Sr-Mg-Zn-In compound Sr₂MgZn₃In₄ in #115 | r2SCAN meta-GGA | Mg quadrupolar coupling magnitude: 3.52 MHz | position of the highest-frequency peak in the magnesium NQR spectrum: 1.06 MHz
NbRuRhGe in I-4m2 | r2SCAN meta-GGA | Ru quadrupolar coupling magnitude: 11.2 MHz | position of the highest-frequency peak in the ruthenium NQR spectrum: 3.36 MHz | Rh-site Vzz: -0.73 ×10²¹ V/m² | Rh quadrupolar asymmetry parameter ηQ: 0.00 | Ge-site Vzz: 3.98 ×10²¹ V/m² | Ge quadrupolar asymmetry parameter ηQ: 0.00
magnesium copper germanide MgCuGe in #129 | r2SCAN meta-GGA | Cu quadrupolar coupling magnitude: 2.31 MHz | position of the highest-frequency peak in the copper NQR spectrum: 1.16 MHz | Ge-site Vzz: -3.69 ×10²¹ V/m² | Ge quadrupolar asymmetry parameter ηQ: 0.00 | Ge quadrupolar coupling magnitude: 17.5 MHz | position of the highest-frequency peak in the germanium NQR spectrum: 2.91 MHz
Y₃Ag₃Ge₂Si in #189 | r2SCAN meta-GGA | Ge quadrupolar coupling magnitude: 36.9 MHz | position of the highest-frequency peak in the germanium NQR spectrum: 6.15 MHz | Si-site Vzz: 1.87 ×10²¹ V/m² | Si quadrupolar asymmetry parameter ηQ: 0.00
lithium strontium arsenide LiSrAs in #62 | r2SCAN meta-GGA | Sr quadrupolar coupling magnitude: 21.1 MHz | position of the highest-frequency peak in the strontium NQR spectrum: 3.51 MHz | As-site Vzz: 3.92 ×10²¹ V/m² | As quadrupolar asymmetry parameter ηQ: 0.09 | As quadrupolar coupling magnitude: 29.5 MHz | position of the highest-frequency peak in the arsenic NQR spectrum: 14.8 MHz
Sc-Pd-Ga compound Sc₃PdGa in #63 | r2SCAN meta-GGA | Ga quadrupolar coupling magnitude: 5.37 MHz | position of the highest-frequency peak in the gallium NQR spectrum: 2.69 MHz
potassium manganese oxide KMnO₄ in #62 | r2SCAN meta-GGA | Mn quadrupolar coupling magnitude: 2.69 MHz | position of the highest-frequency peak in the manganese NQR spectrum: 0.808 MHz; vs lab value: quadrupole coupling 1.95 MHz (for Mn, for ⁵⁵Mn, at 153 K, by nuclear magnetic resonance, on a powder)
HgVBr2 in P2/c | r2SCAN+U+rVV10 | Br quadrupolar coupling magnitude: 6.33 MHz | position of the highest-frequency peak in the bromine NQR spectrum: 3.62 MHz
ZrCr2Al4 in I4/mmm | r2SCAN meta-GGA | Cr quadrupolar coupling magnitude: 10.9 MHz | position of the highest-frequency peak in the chromium NQR spectrum: 5.46 MHz | Al-site Vzz: -0.80 ×10²¹ V/m² | Al quadrupolar asymmetry parameter ηQ: 0.81 | Al quadrupolar coupling magnitude: 2.84 MHz | position of the highest-frequency peak in the aluminum NQR spectrum: 0.775 MHz
Nb-Pd-Ga compound Nb₂Pd₉Ga in #123 | r2SCAN meta-GGA | Ga quadrupolar coupling magnitude: 1.36 MHz | position of the highest-frequency peak in the gallium NQR spectrum: 0.680 MHz
Ba-Sr-Pd compound Ba₂SrPd in #71 | r2SCAN+rVV10 | Sr quadrupolar coupling magnitude: 50.6 MHz | position of the highest-frequency peak in the strontium NQR spectrum: 8.44 MHz | Pd-site Vzz: -2.66 ×10²¹ V/m² | Pd quadrupolar asymmetry parameter ηQ: 0.94 | Pd quadrupolar coupling magnitude: 42.5 MHz | position of the highest-frequency peak in the palladium NQR spectrum: 11.4 MHz
CoSbTe in #198 | r2SCAN meta-GGA | Sb quadrupolar coupling magnitude: 401 MHz | position of the highest-frequency peak in the antimony NQR spectrum: 120 MHz | Te-site Vzz: 11.5 ×10²¹ V/m² | Te quadrupolar asymmetry parameter ηQ: 0.00
SrMgBe2F8 in C2/m | r2SCAN meta-GGA | Mg quadrupolar coupling magnitude: 8.24 MHz | position of the highest-frequency peak in the magnesium NQR spectrum: 2.41 MHz | Be-site Vzz: -0.176 ×10²¹ V/m² | Be quadrupolar asymmetry parameter ηQ: 0.03 | Be quadrupolar coupling magnitude: 0.225 MHz | position of the highest-frequency peak in the beryllium NQR spectrum: 0.112 MHz
lanthanum nickel palladium boride LaNi₃PdB in #191 | r2SCAN meta-GGA | Pd quadrupolar coupling magnitude: 138 MHz | position of the highest-frequency peak in the palladium NQR spectrum: 41.3 MHz | B-site Vzz: -0.38 ×10²¹ V/m² | B quadrupolar asymmetry parameter ηQ: 0.00 | B quadrupolar coupling magnitude: 0.377 MHz | position of the highest-frequency peak in the boron NQR spectrum: 0.189 MHz
C4H14Cl2N2 in P21/c | r2SCAN+rVV10 | Cl quadrupolar coupling magnitude: 3.37 MHz | position of the highest-frequency peak in the chlorine NQR spectrum: 1.82 MHz
NbTe₂I₂ in #12 | r2SCAN+rVV10 | I quadrupolar coupling magnitude: 656 MHz | position of the highest-frequency peak in the iodine NQR spectrum: 177 MHz
calcium platinum boride CaPt₅B₂ in #71 | r2SCAN meta-GGA | B quadrupolar coupling magnitude: 1.48 MHz | position of the highest-frequency peak in the boron NQR spectrum: 0.751 MHz
sodium cobalt neptunium sulfide NaCoNp₂S₄ in #63 | r2SCAN meta-GGA | Co quadrupolar coupling magnitude: 49.2 MHz | position of the highest-frequency peak in the cobalt NQR spectrum: 10.5 MHz
Ca-Sc-Zn compound CaScZn₂ in #123 | r2SCAN meta-GGA | Sc quadrupolar coupling magnitude: 4.28 MHz | position of the highest-frequency peak in the scandium NQR spectrum: 0.916 MHz | Zn-site Vzz: 3.31 ×10²¹ V/m² | Zn quadrupolar asymmetry parameter ηQ: 0.75 | Zn quadrupolar coupling magnitude: 9.76 MHz | position of the highest-frequency peak in the zinc NQR spectrum: 2.69 MHz
Zr-Ti-Ga compound Zr₂TiGa in #123 | r2SCAN meta-GGA | Ti quadrupolar coupling magnitude: 0.290 MHz | position of the highest-frequency peak in the titanium NQR spectrum: 0.062 MHz | Ga-site Vzz: -1.17 ×10²¹ V/m² | Ga quadrupolar asymmetry parameter ηQ: 0.00 | Ga quadrupolar coupling magnitude: 4.82 MHz | position of the highest-frequency peak in the gallium NQR spectrum: 2.41 MHz
calcium niobium germanide CaNbGe in #129 | r2SCAN meta-GGA | Nb quadrupolar coupling magnitude: 8.28 MHz | position of the highest-frequency peak in the niobium NQR spectrum: 1.38 MHz | Ge-site Vzz: -0.77 ×10²¹ V/m² | Ge quadrupolar asymmetry parameter ηQ: 0.00 | Ge quadrupolar coupling magnitude: 3.66 MHz | position of the highest-frequency peak in the germanium NQR spectrum: 0.609 MHz
La4ZnIn in C2/m | r2SCAN meta-GGA | In quadrupolar coupling magnitude: 87.4 MHz | position of the highest-frequency peak in the indium NQR spectrum: 14.5 MHz
C₁₂H₁₆CaK₂N₁₂O₁₆ in #12 | r2SCAN+rVV10 | Ca quadrupolar coupling magnitude: 1.80 MHz | position of the highest-frequency peak in the calcium NQR spectrum: 0.385 MHz
TiSbS₂ in #15 | r2SCAN meta-GGA | Sb quadrupolar coupling magnitude: 379 MHz | position of the highest-frequency peak in the antimony NQR spectrum: 113 MHz | S-site Vzz: 5.87 ×10²¹ V/m² | S quadrupolar asymmetry parameter ηQ: 0.05 | S quadrupolar coupling magnitude: 9.85 MHz | position of the highest-frequency peak in the sulfur NQR spectrum: 4.93 MHz
cesium potassium calcium iodide Cs₃K₃CaI₈ in #166 | r2SCAN+rVV10 | K quadrupolar coupling magnitude: 0.950 MHz | position of the highest-frequency peak in the potassium NQR spectrum: 0.486 MHz | Ca-site Vzz: 0.191 ×10²¹ V/m² | Ca quadrupolar asymmetry parameter ηQ: 0.00 | Ca quadrupolar coupling magnitude: 0.189 MHz | position of the highest-frequency peak in the calcium NQR spectrum: 0.040 MHz
Sc-Ti-Zn compound ScTi₂Zn₉ in #166 | r2SCAN meta-GGA | Ti quadrupolar coupling magnitude: 3.98 MHz | position of the highest-frequency peak in the titanium NQR spectrum: 0.853 MHz
K₂CrCl₃F in #71 | r2SCAN+U | Cr quadrupolar coupling magnitude: 31.1 MHz | position of the highest-frequency peak in the chromium NQR spectrum: 15.5 MHz | F-site Vzz: 11.5 ×10²¹ V/m² | F quadrupolar asymmetry parameter ηQ: 0.03
La-Ga-Al compound La₈Ga₂Al in #12 | r2SCAN meta-GGA | Al quadrupolar coupling magnitude: 6.00 MHz | position of the highest-frequency peak in the aluminum NQR spectrum: 1.79 MHz
Ca2N in Fd-3m | r2SCAN meta-GGA | N quadrupolar coupling magnitude: 0.499 MHz | position of the highest-frequency peak in the nitrogen NQR spectrum: 0.374 MHz
Hf-Cu-Al compound HfCuAl₅ in #123 | r2SCAN meta-GGA | Cu quadrupolar coupling magnitude: 10.7 MHz | position of the highest-frequency peak in the copper NQR spectrum: 5.33 MHz
Ga2AsS4 in P4/nnc | r2SCAN meta-GGA | S quadrupolar coupling magnitude: 11.2 MHz | position of the highest-frequency peak in the sulfur NQR spectrum: 5.69 MHz
Ca-Pt-Zn compound Ca₂Pt₂Zn in #15 | r2SCAN meta-GGA | Zn quadrupolar coupling magnitude: 23.3 MHz | position of the highest-frequency peak in the zinc NQR spectrum: 6.80 MHz